Calculated properties

1. Fe2Ba3O6 [I4/mmm]: PBE+U lattice constant a 4.037 Å, lattice constant c 21.59 Å
2. B27 titanium monosilicide, -1% [001] uniaxial strain: PBEsol volume 14.4 Å³/atom
3. VCrSe4 [Imma], at a pressure of 2 GPa: PBE density of states within about 0.4 eV of the Fermi level 0.636 states/eV per atom, spin polarisation near the Fermi level 2.16 %, largest spin moment on one atom 2.383 μB
4. chromium diantimonide [Pnn2]: WC volume 22.6 Å³/atom; vs measured: CrSb2 (Pnnm): volume = 22.59 Å³/atom (diffraction)
5. ordered SnS1.5Se0.5 [P3m1], (0001) plane strained biaxially by -1%: GW (G0W0 from PBE) calculated smallest direct gap 1.883 eV
6. SnPbCTe [R3m]: optB88-vdW (remark: doubtful: it includes the strain energy of another functional's geometry) energy of formation 0.74 eV/atom
7. Al5GaInAs7 [Cm], +1% [010] uniaxial strain: vdW-DF-C09 mean electron mass 0.08 m_e
8. Mg7Zr [Fm-3m]: PBEsol (remark: doubtful) density of states within about 0.2 eV of the Fermi level 0.947 states/eV per atom
9. GaIn4AlTe3Se3, sheet, biaxially strained in plane by -0.75%: PET-OMat-S (machine-learned potential) energy relative to the unstrained cell 0.850 meV/atom, mean in-plane stress, positive in tension -0.492 N/m
10. In2B4As3P3 [Amm2]: r²SCAN+rVV10 density of states within about 0.4 eV of the Fermi level 0.297 states/eV per atom
11. Nb3Mn3Al2 [R3m]: PBEsol density of states within about 0.2 eV of the Fermi level 1.066 states/eV per atom, spin polarisation near the Fermi level -14.40 %, largest spin moment on one atom 1.759 μB
12. VAg4O4 [I-4], (100) plane strained biaxially by +1%: PET-OMat-S (machine-learned potential) energy relative to the unstrained cell 0.829 meV/atom, mean in-plane stress, positive in tension 0.832 GPa
13. TiW [Cmmm], +1.5% uniaxial strain along [010]: PBEsol density of states within about 0.2 eV of the Fermi level 1.325 states/eV per atom, mean Fermi velocity 4.183 10⁵ m/s, energy relative to the unstrained cell 2.491 meV/atom, uniaxial stress, positive in tension 3.312 GPa
14. RuHf3N2 [Cc]: PET-OMat-S (machine-learned potential) shear modulus (Hill average) 97.17 GPa, Young's modulus (Hill average) 248.8 GPa
15. TlKCl2 [P-3m1]: SevenNet-l3i5 (machine-learned potential) (remark: without LO-TO splitting) top optical phonon 146 cm-1
16. ordered ZnTe0.5Se0.5 [P-4m2], (100) plane strained biaxially by +0.5%: PBE energy relative to the unstrained cell 0.390 meV/atom, mean in-plane stress, positive in tension 0.471 GPa
17. NiZrGe2 [Pmn2_1], (001) plane strained biaxially by +1%: PBE longest distance from Ni to its first shell of neighbours 2.502 Å, strain normal to the (001) plane -0.797 %
18. Mo3Cr3Si2 [R32], +1.5% uniaxial strain along [0001]: PBEsol volume 12.9 Å³/atom
19. ordered Al0.5Ga1.5O3 [Cm], (001) plane strained biaxially by +1.5%: PBEsol volume 10.5 Å³/atom
20. Sr3Si2P4 [C2/c], in the Sr3Si2As4 lattice: r2SCAN lowest optical phonon at the zone centre (negative if imaginary) 52.01 cm⁻¹
21. 1T-tin(IV) selenide, +1.5% [11-20] uniaxial strain: PBE+D3(BJ) mean transverse strain -0.513 %
22. hexagonal LiO [P63/mmc], +1.5% biaxial strain in the (0001) plane: LDA (remark: doubtful) hole mass (harmonic mean over directions) 2.495 m_e
23. PdFe3Li3O8 [R-3m], (0001) plane strained biaxially by -0.8%: PBEsol (remark: doubtful: two programs disagree under PBEsol) density of states within about 0.4 eV of the Fermi level 0.419 states/eV per atom
24. LiInHf2O6 [Pmm2]: PBEsol (remark: doubtful) hole mass (harmonic mean over directions) 3.711 m_e